1. AlCTi2 MAX phase in P6_3/mmc: PET-OMat-S (machine-learned potential) volume 14.0 Å³ per atom
2. Zr8Fe2InGa5 in I4/mmm: r2SCAN+rVV10 volume 18.2 Å³ per atom
3. OsPbSn in Ima2: HSE06 volume 20.4 Å³ per atom
4. CuPPdSSe in Cmc2_1: r2SCAN volume 17.7 Å³ per atom
5. AlInNa2S4 in I-4: HSE06 volume 24.7 Å³ per atom
6. CoH6LiNa2 in P-3m1: r2SCANh volume 10.3 Å³ per atom
7. Nb2Ti in Cmcm, +2% biaxial strain parallel to (100): PBEsol volume 17.4 Å³ per atom
8. ThSi2-type YSi2 in I41/amd: GAM volume 17.4 Å³ per atom [experiment: YSi2 (P6/mmm): volume 17.53 Å³/atom (diffraction)]